Computed values

We ran DFT-PBEsol on tetragonal BrF2I3Na2 [I4mm, no. 107] and found that its E_form is -1.30 eV atom⁻¹.
When tetragonal Ga2HfHg [P4/mmm, no. 123] is calculated with hybrid DFT (HSE06), the calculated energy gap is 0.00 eV.
When wurtzite BP [P63mc] (+6.75% shear strain between [1-100] and [11-20]) is calculated with DFT (r2SCAN), the calculated Eg (direct) is 1.992 eV. As measured, BP (F-43m) has a smallest direct gap of 4.25 eV (film, photo- and electroreflectance).
When monoclinic C2O4Pb [C2/c, no. 15] (+0.8% biaxial strain in the (010) plane) is calculated with rev-vdW-DF2, the cell volume per atom is 13.4 Å³ per atom.
We ran DFT-PBEsol on tetragonal AuCu3 [P4/nmm, no. 129] and found that its cell volume per atom is 12.8 Å³ per atom. In experiments on AuCu3 (Pm-3m), the volume is 13.08 Å³/atom (diffraction).
When rhombohedral CuInS2 [R-3m, no. 166] is calculated with DFT (LDA) (remark: doubtful), the harmonic mean of the directional hole effective masses is 0.671 m₀. Measurements on CuInS2 (roquesite, I-42d) find a hole mass of 1.3 m_e (Hall effect).
We ran DFT (r2SCAN) on monoclinic InSSb3Te5 [Cm, no. 8] (remark: doubtful) and found that its harmonic mean of the directional hole effective masses is 0.254 m₀.
When trigonal F6K2Ru [P-3m1, no. 164] is calculated with PBEsol+SOC, the magnetization M is 0.22 μ_B/atom.
We ran hybrid DFT (HSE06) on MoP2 [Cmc21] and found that its E_form is -0.62 eV atom⁻¹.
When tetragonal PtZn8 [I4/mmm, no. 139] is calculated with PET-OMAD-S (machine-learned potential), the cell volume per atom is 13.9 Å³ per atom.
When cubic C2Co6GaMg [Fm-3m, no. 225] (-3% uniaxial strain along [111]) is calculated with BEEF-vdW, the magnetization M is 0.11 μ_B/atom.
When rhombohedral GdGe2Mg4Ni [R-3m, no. 166] is calculated with MACE-MPA-0 (machine-learned potential), the c44 is 24.70 GPa, the Poisson's ratio νH in the Hill approximation is 0.302, the longitudinal wave speed cL in a polycrystal is 4.452 km s⁻¹, the transverse elastic wave velocity in the polycrystal is 2.372 km s⁻¹ and the ΘD (elastic) is 280.8 K.
When orthorhombic AsSSc4SeTe [Imma, no. 74] (Imma order with 100% unlike pairs) is calculated with DFT (LDA), the E_form is -1.68 eV atom⁻¹.
We ran DFT-PBEsol on Fe9CoPt2 [C2/m] (+4.5% biaxial strain in the (001) plane) and found that its largest Fe–ligand distance in the first coordination shell is 3.127 Å and its lattice strain perpendicular to the (001) planes is -3.507 %.
When orthorhombic GeNb2Ti [Cmcm, no. 63] is calculated with WC, the calculated energy gap is 0.00 eV.
When orthorhombic Br7CsY2 [Cmmm, no. 65] is calculated with DFT (LDA), the E_form is -2.21 eV atom⁻¹.
When monoclinic GeO8Si2Zr [Cm, no. 8] is calculated with DFT (LDA), the effective mass of electrons is 0.59 m₀.
We ran DFT (LDA) on wurtzite AlP [P63mc, no. 186] (-2.25% biaxial strain in the (0001) plane) and found that its softest optical mode frequency at q = 0 (negative if unstable) is 95.52 cm-1, its average high-frequency dielectric constant is 8.447, its long-wavelength index of refraction (isotropic average) is 2.906 and its ne − no is 0.092. In the lab, unstrained AlP (F-43m) shows an electronic permittivity of 7.54. In the lab, unstrained AlP (zincblende, F-43m) shows a refractive index of 3 (300 K).
When PdTaF6 [C2/m] is calculated with rev-vdW-DF2, the cell volume per atom is 15.2 Å³ per atom.
When monoclinic Cd3S4Se2Sn3 [C2/m, no. 12] is calculated with PET-MAD-S 1.6 (machine-learned potential), the Hill-averaged shear modulus GH is 24.87 GPa, the isotropic Young's modulus in the Voigt–Reuss–Hill (VRH) scheme is 65.07 GPa, the Poisson's ratio νH in the Hill approximation is 0.308, the longitudinal wave speed cL in a polycrystal is 3.928 km s⁻¹, the transverse elastic wave velocity in the polycrystal is 2.069 km s⁻¹ and the ΘD (elastic) is 241.0 K.
We ran PET-OMat-S (machine-learned potential) on tetragonal CrNi6Y [P4/mmm, no. 123] (remark: without LO-TO splitting) and found that its ω_max(Γ) is 274 cm-1.
When ZnWO4 [P2/c] is calculated with SOGGA11-X, the calculated Eg (direct) is 6.506 eV.
We ran MS0 on orthorhombic AuPd3 [Cmmm, no. 65] and found that its cell volume per atom is 15.1 Å³ per atom.
When triclinic C2H7ClN4O4Te [P-1, no. 2] is calculated with rev-vdW-DF2, the calculated energy gap is 2.24 eV.